Computed values

PET-OMAD-S (machine-learned potential) run on tetragonal Nb2Co (space group I4/mcm), +3% biaxial strain in the (110) plane finished: strain energy = 12.32 meV atom⁻¹, average of the two in-plane principal stresses (tension taken as positive) = 4.487 GPa
HSE run on trigonal NbVMo (space group P3m1) finished: bulk modulus K = 214 GPa; vs observed: NbVMo (alloy, Im-3m): bulk modulus = 223.1 GPa (from elastic constants measured by in-situ neutron diffraction)
HISS run on monoclinic Sr2ZnAl6 (space group C2/m) finished: calculated bandgap = 0.00 eV
r²SCAN run on TiTaZn2 (space group P4/mmm) finished: ρ_calc = 9.606 g/cm3, mean nearest-neighbour (NN) spacing = 2.781 Å, lattice parameter along the a axis = 2.824 Å, lattice constant c = 7.796 Å, average nearest-neighbor distance at the 12-coordinate Zn site = 2.801 Å
r²SCAN run on rhombohedral ordered InP0.25As0.25Sb0.5 (space group R3m) finished: enthalpy of formation = -0.27 eV/atom
GGA-PBEsol run on hexagonal ordered Cu3In0.5Ga0.5 (space group P-6m2) finished: enthalpy of formation = -0.04 eV/atom
rMS-RPBEl run on cubic ordered TaW0.5Mo0.5 (space group Fm-3m) finished: cell volume per atom = 16.6 A^3/atom
r²SCAN run on tetragonal BaAuSi3 (space group I4mm) finished: electronic density of states near the Fermi level (within about 0.2 eV) = 0.229 states/eV per atom, direction-averaged Drude plasma frequency = 5.007 eV, intraband plasma frequency ωp (E ∥ ab) = 5.892 eV, unscreened plasma frequency along c = 2.402 eV, directionally averaged resistivity–mean free path product = 19.04 10⁻¹⁶ Ω m², basal-plane resistivity scaling figure of merit (ρ0λ) = 14.05 10⁻¹⁶ Ω m²
LDA run on hexagonal Gd2In (space group P63/mmc) finished: magnetic moment per atom = 4.90 μ_B/atom
HSE run on orthorhombic OsPSb (space group Pmn21), on the lattice of OsAsSb finished: calculated direct band gap = 1.552 eV
r2SCAN0+SOC run on monoclinic ordered ZnS0.75Te0.125Se0.125 (space group Pm) finished: calculated direct band gap = 3.801 eV
HSE run on Mg2CdSc6Ga3 (space group Cmmm) finished: enthalpy of formation = -0.42 eV/atom